With PBE, we obtain for monoclinic Ag2Te (P2_1/m) a formation energy from the elements of 0.0 eV/atom. When Ag2Te (orthorhombic) is measured, the formation enthalpy is -36 kJ/mol (298 K).

With PBE+U, we obtain for Cs2MnF5 (Cmc21) (remark: the magnetic order is undecided) a magnetic moment per atom of 0.5 μB/atom.

Calculations on rhombohedral Cr2Cs3F12 (R3m) with PBEsol (remark: the magnetic order is undecided) yield a magnetic moment per atom of 0.2 μB/atom.

Calculations on Ba2Sr2Cu2Fe2O9 (P4/mmm) with r²SCAN yield a volume per atom of 14 Å3/atom.

Calculations on cubic Co9P4 (Pm-3m) with r²SCAN yield a formation energy from the elements of -0.3 eV/atom.

Calculations on trigonal InCdS2Cl (P3m1) with rev-vdW-DF2 yield a calculated monolayer E_g,dir − E_g of 0.00 eV, an IP of the freestanding monolayer of 6.55 eV, a ΔE_vac across an isolated layer of 1.48 eV, a calculated ΔE_g (free-standing 1L − bulk) of 0.03 eV and an areal magnetization of an isolated monolayer of 0 μB per nm².

With PBE, we obtain for trigonal Gd2O2Se (P-3m1) a largest site-resolved magnetic moment of 6.79 μB, a saturation magnetization of 0.00 T and an energy advantage of parallel spin alignment over the best alternative arrangement of -8 meV per magnetic atom.

With r²SCAN+U, we obtain for trigonal MnO2 (P-3m1) a largest site-resolved magnetic moment of 2.56 μB, a saturation magnetization of 0.63 T and an energy advantage of parallel spin alignment over the best alternative arrangement of -1 meV per magnetic atom. In the lab, MnO2 (P42/mnm) shows an ordered moment of 2.34 μB (for Mn).

With r²SCAN, we obtain for orthorhombic AlCuZr (Imma) a formation energy from the elements of -0.5 eV/atom.

With r²SCAN+U+rVV10, we obtain for orthorhombic ZrMn11Si16O48 (C222) (remark: the magnetic order is undecided) a largest site-resolved magnetic moment of 4.40 μB and a saturation magnetization of 0.72 T.

Calculations on tetragonal PtLi2H4 (P4/mmm) with r²SCAN yield a magnetic moment per atom of 0.0 μB/atom.

Calculations on K3AuGe4 (Pmmn) with PBE yield a ρ of 3.98 g/cc, a signed distance to the hull of all other phases (positive above) of -59 meV per atom and an atomisation energy per atom of 2.85 eV/atom.

With r²SCAN, we obtain for VRu2Rh (Cmcm) a magnetic moment per atom of 0.1 μB/atom.

Calculations on cubic RbCsBr2 (Fm-3m) with r²SCAN+rVV10 yield a volume per atom of 36 Å3/atom.

Calculations on monoclinic FeRbF4 (C2/c) with r²SCAN+U yield a volume per atom of 15 Å3/atom. Experiment gives FeRbF4 (Pbcm) a volume of 15.10 Å³/atom (diffraction).

Calculations on triclinic Hg4AgO4F (P-1) with r²SCAN+rVV10 yield a volume per atom of 16 Å3/atom.